formula & space group & system & functional & remark & computed band gap [eV] & experiment \\
\hline
Sc2YAlN4 & Cm & - & r²SCAN+D3(BJ)-ATM & - & 0.8 & - \\
BaAl2HfO6 & R32, No. 155 & - & HSE06@PBE & - & 5.0 & - \\
GaAlO3 & R-3, No. 148 & R-3 order with 62% unlike pairs & PBE0@PBE & - & 6.5 & GaAlO3 (alloy, R-3c): band gap 6.45 eV (film, XPS energy-loss onset) \\
TiIr3O8 & C2/m, No. 12 & at 10 GPa & vdW-DF & - & 0.0 & - \\
Mo2Se3Te & P3m1 & -1.2% biaxial strain in the (0001) plane & PBE & - & 0.6 & Mo2Se3Te (alloy, P63/mmc): optical gap 1.42 eV (1 layer, photoluminescence peak) \\
PbSnS2 & P21/m, No. 11 & - & rev-vdW-DF2 & doubtful & 0.7 & PbSnS2 (Pnma): optical gap 1.05 eV \\
Si5GeN8 & Cc, No. 9 & -0.8% uniaxial strain along [100] & GFN1-xTB (tight binding) & - & 4.1 & - \\
AlB6N7 & Fmm2, No. 42 & - & r²SCAN+rVV10 & - & 3.6 & - \\
GeSn6C7 & R3m, No. 160 & - & optB88-vdW & - & 0.0 & - \\
Ruddlesden–Popper LiLaTiO4 & - & -0.75% biaxial strain in the (001) plane & PBE & - & 2.3 & - \\
Nb4CN3 & C2/m & P-3m1 order & PBE & - & 0.0 & - \\
LuAu3Al7 & R-3c, No. 167 & +1% uniaxial strain along [11-20], other dimensions held & r2SCAN & - & 0.0 & - \\
Ti6AlInC2 & Pmma, No. 51 & +3% biaxial strain in the (100) plane & LDA & - & 0.0 & - \\
ZrTi3Re8 & P3m1, No. 156 & +4.5% shear strain between [11-20] and [1-100] & r2SCAN & - & 0.0 & - \\
SnGeC2 & Cm, No. 8 & - & TASK & - & 2.6 & - \\
Sc3In2AlN6 & P3m1, No. 156 & -0.75% biaxial strain in the (0001) plane & optB88-vdW & - & 0.7 & - \\